DFT results

Task: estimate the GLLB-SC result for rhombohedral CaCdF4 (R-3m) ((10-10) plane strained biaxially by +1.5%).
Answer: calculated smallest direct gap 7.944 eV

Task: estimate the GLLB-SC result for GeSi2N4 (Cc) (+1% biaxial strain in the (010) plane).
Answer: calculated smallest direct gap 4.759 eV

Task: estimate the GW (G₀W₀@PBE) result for hexagonal MgS (P63mc).
Answer: calculated smallest direct gap 4.926 eV

Task: estimate the HSE result for trigonal ZnSiN2 (P3m1).
Answer: calculated smallest direct gap 1.889 eV

Q: What does GGA-PBE give for orthorhombic YOH (Fddd)?
A: The calculated smallest direct gap is 2.592 eV.

Q: What does HSE give for monoclinic ordered Ba0.5Ca0.5TiO3 (Pm) (at p = 12 GPa)?
A: The calculated smallest direct gap is 3.555 eV.

Task: estimate the HSE06@PBE result for monoclinic ordered Ge0.25Si0.75O2 (C2) ([100] axis strained by -2.4%, remaining dimensions unchanged).
Answer: calculated smallest direct gap 6.570 eV

Q: What does GLLB-SC give for cubic Sr3CdF8 (Pm-3m)?
A: The calculated smallest direct gap is 8.930 eV.

Q: What does GW (G₀W₀@PBEsol) give for tetragonal ordered Zr0.5Hf0.5O2 (P-4m2) ((001) plane strained biaxially by -1%)?
A: The calculated smallest direct gap is 6.175 eV.

Task: estimate the r²SCAN result for orthorhombic KLaHf2O6 (Pmm2).
Answer: calculated smallest direct gap 4.286 eV

Task: estimate the GGA-PBE result for rhodochrosite (MnCO3) ((10-10) plane strained biaxially by -0.5%).
Answer: calculated smallest direct gap 2.391 eV

Q: What does revTPSS give for monoclinic ordered YIn1.5Al0.5N3 (Cm) (keeping the Y2Sc3AlN6 lattice)?
A: The calculated smallest direct gap is 0.578 eV.

Q: What does HSE06@PBE give for tetragonal LuSi2NbO8 (I-4m2) ((100) plane strained biaxially by +1.2%)?
A: The calculated smallest direct gap is 5.073 eV.

Q: What does vdW-DF-cx give for monoclinic ordered ZnGe0.5Si0.5N2 (P21) ((001) plane strained biaxially by +1.5%)?
A: The calculated smallest direct gap is 2.667 eV.

Q: What does HSE06@PBE give for SnGeSiN4 (Pm) (+1% uniaxial strain along [100], other dimensions held)?
A: The calculated smallest direct gap is 2.972 eV.

Task: estimate the HSEsol result for tetragonal KMgBi (P4/nmm).
Answer: calculated smallest direct gap 1.002 eV
Experiment gives KMgBi (P4/nmm) a band gap of 0.02 eV (single crystal, 5.2 K, scanning tunnelling spectroscopy).

Q: What does PBEsol0 give for orthorhombic TiSiO4 (Cmmm) (keeping the SnSiO4 lattice)?
A: The calculated smallest direct gap is 3.313 eV.

Task: estimate the MS2 result for tetragonal BaSrHfPbO6 (P42/mmc).
Answer: calculated smallest direct gap 2.037 eV

Q: What does HSE06@PBE give for orthorhombic HfSnO4 (Cmmm) ((001) plane strained biaxially by -2.25%)?
A: The calculated smallest direct gap is 4.373 eV.

Q: What does r2SCANh give for trigonal MgCd2SSe2 (P-3m1)?
A: The calculated smallest direct gap is 2.144 eV.

Task: estimate the mBJ result for monoclinic MgSc2ZrO6 (P21/c).
Answer: calculated smallest direct gap 5.062 eV

Q: What does HSE give for CuGaO2 (Pna21)?
A: The calculated smallest direct gap is 1.306 eV.
Measurements on it find a band gap of 1.47 eV (powder, diffuse reflectance absorption edge).

Task: estimate the GGA-PBE result for Mg2GeZn2O5 (R3m) (on the lattice of Mg2CdZn2O5).
Answer: calculated smallest direct gap 1.203 eV

Q: What does rev-vdW-DF2 give for monoclinic ordered Sn0.25Ge0.75S (Pm) (keeping the SnGe3Se4 lattice)?
A: The calculated smallest direct gap is 1.313 eV.
Experiment gives Sn0.25Ge0.75S (Pnma) a smallest direct gap of 1.43 eV (nanostructure, diffuse reflectance).

Task: estimate the HSE03 result for monoclinic ordered Ba0.5Sr0.5TiO3 (Cm).
Answer: calculated smallest direct gap 3.496 eV
Experiment gives Ba0.5Sr0.5TiO3 (alloy, Pm-3m) a smallest direct gap of 3.96 eV (film, optical transmittance).

Q: What does mBJ give for orthorhombic GeTiO3 (Amm2)?
A: The calculated smallest direct gap is 2.543 eV.

Q: What does PBE+D3(BJ) give for NaInZnO2 (I4mm) (at 7.5 GPa)?
A: The calculated smallest direct gap is 1.154 eV.

Task: estimate the HSE03 result for trigonal Sr2GeTiO6 (P-3m1).
Answer: calculated smallest direct gap 3.904 eV

Task: estimate the r²SCAN result for rhombohedral ordered In0.2Ga0.4Al0.4N (R3m) ((11-20)-plane biaxial strain: -2.4%, cell clamped out of plane).
Answer: calculated smallest direct gap 1.477 eV

Q: What does HSEsol give for SnSi4 (R3m) (+1.5% biaxial strain in the (0001) plane)?
A: The calculated smallest direct gap is 0.724 eV.

Q: What does rev-vdW-DF2 give for PbSiP2 (R3m)?
A: The calculated smallest direct gap is 0.796 eV.

Q: What does GGA-PBEsol give for orthorhombic K2TiAs2 (Ibam)?
A: The calculated smallest direct gap is 0.298 eV.